SrRhAl (P4/nmm)
functional: DFT (r2SCAN)
mean atomic volume: 23.7 Å^3/atom

VAu3 (Pm-3m)
functional: r2SCAN+rVV10
mean atomic volume: 16.8 Å^3/atom

HfP2Se6 (R3)
functional: r2SCAN+rVV10
mean atomic volume: 26.8 Å^3/atom

Rh2SiSe5 (R-3m)
functional: r2SCAN+rVV10
mean atomic volume: 21.9 Å^3/atom

Au2TiSi (Pmmn)
functional: DFT (r2SCAN)
mean atomic volume: 16.3 Å^3/atom

AuBr (Cmcm), non-spin-polarized
functional: r2SCAN+rVV10
mean atomic volume: 27.5 Å^3/atom
observed: AuBr (I41/amd): volume = 27.85 Å³/atom (diffraction)

Ni4Pd4Ag (I4/mmm)
functional: DFT (r2SCAN)
mean atomic volume: 13.3 Å^3/atom

Ga3Bi5 (Pmn21)
functional: r2SCAN+rVV10
mean atomic volume: 32.5 Å^3/atom

Li2SrCr2Se5 (P63/mmc)
functional: DFT (r2SCAN)
mean atomic volume: 22.3 Å^3/atom

MnGe2O6 (P42/mnm)
functional: DFT (r2SCAN)
mean atomic volume: 9.3 Å^3/atom

BiAuHfTe4 (C2/m)
functional: r2SCAN+rVV10
mean atomic volume: 32.7 Å^3/atom

Ni2FeSbO6 (R3)
functional: PBE0
mean atomic volume: 10.5 Å^3/atom

Pd5As3 (Cmc21)
functional: r2SCAN+rVV10
mean atomic volume: 16.0 Å^3/atom

MgFeSnO4 (P4122)
functional: r2SCAN+U
mean atomic volume: 11.8 Å^3/atom

BaSnSb2S6 (P21/m)
functional: DFT (r2SCAN)
mean atomic volume: 24.5 Å^3/atom

FeCrO3 (R-3)
functional: r2SCAN+U
mean atomic volume: 9.9 Å^3/atom

CaMnHf2Se6 (C2/m)
functional: DFT (r2SCAN)
mean atomic volume: 25.6 Å^3/atom

ScCr2As2 (P4/nmm)
functional: r2SCAN+rVV10
mean atomic volume: 17.1 Å^3/atom

Ga5As4P (P63/mmc)
functional: r2SCAN+rVV10
mean atomic volume: 22.3 Å^3/atom

V3Sb2 (C2/m)
functional: r2SCAN+rVV10
mean atomic volume: 18.3 Å^3/atom

Cu2GeTeSe2 (Imm2)
functional: DFT (r2SCAN)
mean atomic volume: 23.3 Å^3/atom

BaMn3Se4 (P3121)
functional: DFT (r2SCAN)
mean atomic volume: 27.8 Å^3/atom

SrBiCoSbO6 (Pc)
functional: r2SCAN+U
mean atomic volume: 12.9 Å^3/atom

CuMgMo2N3 (P2/m)
functional: DFT (r2SCAN)
mean atomic volume: 10.1 Å^3/atom

Co5NiPt2 (P4/mmm)
functional: DFT (r2SCAN)
mean atomic volume: 12.1 Å^3/atom

Cr2RuS5 (P-1)
functional: r2SCAN+rVV10
mean atomic volume: 16.0 Å^3/atom

InGaSe (I4/mmm)
functional: r2SCAN+rVV10
mean atomic volume: 24.4 Å^3/atom

Zn7Be5Si6O24 (P1)
functional: hybrid DFT (HSE06)
mean atomic volume: 10.7 Å^3/atom

SnO (Pbca)
functional: r2SCAN+rVV10
mean atomic volume: 19.0 Å^3/atom
observed: SnO (P4/nmm): volume = 17.48 Å³/atom (diffraction)

RaRhCuH6 (P21/c)
functional: r2SCAN+rVV10
mean atomic volume: 10.9 Å^3/atom

V12Al3C8 (P63/mcm)
functional: DFT (r2SCAN)
mean atomic volume: 10.8 Å^3/atom

V7Cr3B16 (Pmm2)
functional: DFT (r2SCAN)
mean atomic volume: 8.0 Å^3/atom